Simulation summary

When Na4LiF5 (sodium lithium fluoride) in I4/mmm, #139 ((001)-plane biaxial strain: -2%) is calculated with GGA-PBE, the volume is 11.9 Å³/atom. When HfTi2Cr2N5 in R3m is calculated with GGA-PBE, the volume is 9.7 Å³/atom. When NiPtAg2Cu4 intermetallic in P4/mmm, #123 ((001)-plane biaxial strain: +1.2%) is calculated with PET-OMAD-S (machine-learned potential), the volume is 13.1 Å³/atom. When W2Se3S in Cm (+3% biaxial strain in the (100) plane) is calculated with GFN1-xTB (tight binding), the volume is 19.1 Å³/atom. When C3N3Nb5Ta in Cm, #8 is calculated with SevenNet-0 (machine-learned potential), the volume is 11.2 Å³/atom. When PbAl2ZrO6 (lead aluminum zirconium oxide) in R32, #155 is calculated with r²SCAN, the volume is 10.5 Å³/atom. We ran rev-vdW-DF2 on B2 AlSc in Pm-3m, #221 and found that its volume is 19.1 Å³/atom. We ran GGA-PBEsol on InGaSb2 (indium gallium antimonide) in P3m1, #156 and found that its volume is 31.6 Å³/atom. In the lab, MnNi (P4/mmm) shows a volume of 11.89 Å³/atom (diffraction). We ran LDA on MnNi intermetallic in Amm2, #38 and found that its volume is 10.4 Å³/atom. When AuInI4 (gold indium iodide) in R-3m, #166 is calculated with PBE+D3(BJ), the volume is 33.5 Å³/atom. When Hg6SeTe6Zn in R3m, #160 ((0001)-plane biaxial strain: +2%) is calculated with GGA-PBE, the volume is 35.9 Å³/atom. In the lab, HgI2 (P42/nmc) shows a volume of 39.46 Å³/atom (diffraction). We ran rVV10 on alpha-HgI2 and found that its volume is 41.0 Å³/atom.